Simulation summary

We ran DFT (r2SCAN) on a substitutional Ni impurity at the Fe site (Ni_Fe) in LaFeSn3 (I4mm) (1 in 5) and found that its a-axis length is 4.696 Å, its length of lattice vector c is 10.86 Å, its average distance from the impurity site to the 5 nearest atoms is 2.512 Å and its relative change in volume per atom is -0.080 %.
When Y5CuGa4 (P4/mmm) is calculated with DFT (r2SCAN), the a-axis length is 3.517 Å, the length of lattice vector c is 18.05 Å, the mass density is 5.853 g/cm3, the mean nearest-neighbour distance is 3.064 Å and the minimum distance between any two atoms is 3.020 Å.
Experimentally, SrRh6As4 (P-6m2) has a = 7.214, c = 3.823 Å (diffraction). When SrRh6As4 (P-6m2) is calculated with DFT (r2SCAN), the a-axis length is 7.242 Å and the length of lattice vector c is 3.836 Å.
When a substitutional Al impurity at the Zn site (Al_Zn) (site 1 of 2) in MgCdZn2Se4 (P3m1) (1 in 8) is calculated with DFT (r2SCAN), the a-axis length is 4.159 Å, the length of lattice vector c is 13.62 Å, the average distance from the impurity site to the 4 nearest atoms is 2.468 Å and the relative change in volume per atom is 1.523 %.
We ran DFT (r2SCAN) on Hf3Ti2N5 (I4/mmm) and found that its a-axis length is 3.128 Å, its length of lattice vector c is 22.26 Å, its mass density is 10.70 g/cm3, its mean nearest-neighbour distance is 2.190 Å and its minimum distance between any two atoms is 2.162 Å.
When Ti2Ni3Si4 (Cmce) is calculated with DFT (r2SCAN), the a-axis length is 5.030 Å, the cell length b is 13.36 Å, the length of lattice vector c is 6.651 Å, the mass density is 5.711 g/cm3, the mean nearest-neighbour distance is 2.359 Å and the minimum distance between any two atoms is 2.249 Å.
When a substitutional Cr impurity at the vanadium site (Cr_V) in Nb7V (I4/mmm) (1 in 4) is calculated with DFT (r2SCAN), the a-axis length is 4.616 Å, the length of lattice vector c is 13.06 Å, the average distance from the impurity site to the 8 nearest atoms is 2.775 Å and the relative change in volume per atom is -0.404 %.
When Ca2MgAsSb (Cmc21) is calculated with hybrid DFT (HSE06), the a-axis length is 4.412 Å, the cell length b is 16.55 Å, the length of lattice vector c is 7.680 Å, the mass density is 3.568 g/cm3, the mean nearest-neighbour distance is 2.821 Å and the mean nearest-neighbour (NN) distance of antimony for a coordination number of 8 is 3.160 Å.
We ran hybrid DFT (HSE06) on MgCd4S3Se2 (Cm) and found that its a-axis length is 21.84 Å, its cell length b is 4.209 Å and its length of lattice vector c is 5.940 Å.
We ran hybrid DFT (HSE06) on Pt substituting for Si in akimotoite (MgSiO3) (R-3) (1 in 8) and found that its a-axis length is 4.786 Å, its length of lattice vector c is 13.60 Å, its average distance from the impurity site to the 6 nearest atoms is 1.975 Å and its relative change in volume per atom is 2.910 %.
When a substitutional Zr impurity at the In site (Zr_In) in B1 InP (1 in 16) is calculated with DFT (r2SCAN), the a-axis length is 5.494 Å, the average distance from the impurity site to the 6 nearest atoms is 2.700 Å and the relative change in volume per atom is 0.017 %.
When ZrCu7Al5 (Cm) is calculated with DFT (r2SCAN), the a-axis length is 9.824 Å, the cell length b is 8.465 Å and the length of lattice vector c is 4.879 Å.